First-principles data

formula	symmetry	case	theory	remark	result	observed
CuMo8	I4/mmm	-	HSE	-	volume 15.1 Å³/atom	-
AsLuSbY	R3m	lattice parameters set to LaYAsSb values	r²SCAN	-	bulk modulus 43 GPa	-
NOZr3	R-3	shear strain of +2.25% between the [1-100] and [0001] directions	r²SCAN	-	mean distance to the nearest neighbour 2.246 Å; shortest distance from N to its first shell of neighbours 2.230 Å; longest distance from N to its first shell of neighbours 2.307 Å	-
PtS6Te2	C2/m	-	rev-vdW-DF2	-	volume 23.3 Å³/atom	-
potassium uranate (K2UO4)	Cmmm	-	MACE-MPA-0 (machine-learned potential)	-	formation energy -2.75 eV/atom	K2UO4 (I4/mmm): formation enthalpy -1920 kJ/mol (298.15 K, solution calorimetry)
SrMgAg2Au3	C2	-	HSE	-	volume 20.7 Å³/atom	-
BrClFGeH3	Pnma	-	HSE06+D3(BJ)	-	volume 20.1 Å³/atom	-
NaIn4I5	R-3m	-	GGA-PBEsol	without LO-TO splitting	highest zone-center phonon 141 cm-1	-
RhSr2Zn	R3m	-	r²SCAN	-	lattice constant a 4.344 Å; lattice constant c 23.88 Å; density 4.386 g/cm³; mean distance to the nearest neighbour 2.860 Å; shortest distance from Rh to another atom 2.508 Å	-
Ca2CuO8PbSi2	P-3m1	lattice parameters set to BaCa2CuSi2O8 values	BLYP	doubtful: the run may have ended in a false, metastable or unconverged electronic or spin state	magnetic moment 0.00 μB/atom	-
BaZnMnO4	Fmm2	-	HSE	-	magnetic moment 0.00 μB/atom	-
FeCo9Pt2	P3m1	-	HSE	doubtful: the cells may be in different spin or electronic states, so their differences needn't come from the stated change	density of states within about 0.4 eV of the Fermi level 0.352 states/eV per atom; spin polarisation near the Fermi level -35.98 %; largest spin moment on one atom 3.118 μB	-
Co2Si2U	Fmmm	-	mBEEF	-	magnetic moment 0.16 μB/atom	-
AlMg8	I4/mmm	-	r²SCAN	-	density of states within about 0.2 eV of the Fermi level 0.357 states/eV per atom; shear modulus (Hill average) 25.03 GPa; Young's modulus (Hill average) 62.79 GPa; elastic constant C11 81.09 GPa; elastic constant C12 14.74 GPa; elastic constant C13 31.22 GPa	-
Ge3SiSr4	Cm	-	r2SCAN+D3(BJ)+SOC	-	density of states within about 0.2 eV of the Fermi level 0.305 states/eV per atom	-
hcp titanium	-	under biaxial strain of +0.5% in the (11-20) plane	r2SCAN-L	-	calculated band gap 0.00 eV	unstrained Ti (P63/mmc): band gap 0 eV (a metal, no gap)
fct iron platinum	-	-	GGA-PBEsol	-	volume 13.4 Å³/atom	volume 13.80 Å³/atom (diffraction)
cerium fluorosulfide (CeSF)	P4/nmm	under biaxial strain of +0.75% in the (001) plane	HSE	-	magnetic moment 0.33 μB/atom	-
Rh3Pb2S2	R-3m	+1.6% biaxial strain in the (0001) plane, other dimensions held	PET-OMAD-S (machine-learned potential)	-	energy relative to the unstrained cell 6.574 meV/atom; mean in-plane stress, positive in tension 3.374 GPa	-
AlFN	C2/m	lattice parameters set to InNF values	optB86b-vdW	-	calculated band gap 0.87 eV	-
C22H18N2O2S4	P21/c	at 2 GPa	rVV10	-	calculated smallest direct gap 1.227 eV	-
wurtzite indium(III) phosphide	P63mc	shear strain of +1.5% between the [0001] and [1-100] directions	vdW-DF-cx	-	hole mass (harmonic mean over directions) 0.126 m_e; energy relative to the unstrained cell 0.444 meV/atom; shear stress 0.364 GPa	InP (P63mc): hole mass 0.25 m_e (nanostructure, in the basal plane, magneto-photoluminescence up to 29 T)
Be2HgS2Te	P3m1	-	GGA-PBEsol	-	volume 19.7 Å³/atom	-
UIrGe2	Immm	-	r²SCAN	doubtful	volume 19.3 Å³/atom	-
MnRh2TeO8	P2/m	-	OFR2	-	density of states within about 0.4 eV of the Fermi level 0.382 states/eV per atom; spin polarisation near the Fermi level 6.42 %; largest spin moment on one atom 2.718 μB	-
CoMn4Pd15	P4/mmm	lattice parameters set to Mn4CoNi15 values	SOGGA	-	calculated band gap 0.00 eV	-
CoFe3NiPd	P3m1	-	HISS	-	magnetic moment 1.96 μB/atom	-
HgIn4Bi4Te	R3m	-	r²SCAN	-	density 7.066 g/cm³; mean distance to the nearest neighbour 2.890 Å; lattice constant a 4.770 Å; lattice constant c 58.08 Å; mean distance from the Bi site to its 4 nearest neighbours 2.917 Å	-
In3N5Sc2	C2/m	+2% strain applied along the [001] axis	DFT-LDA	-	electron effective mass 0.17 m_e	-
BaIrLa2	R-3m	-	GGA-PBEsol	-	volume 38.5 Å³/atom	-
F6NiSr2	P-3m1	-	MN15	-	largest spin moment on one atom 1.752 μB	-
CoHfSi2Ta	I-4m2	-	GGA-PBEsol	-	magnetic moment 0.30 μB/atom	-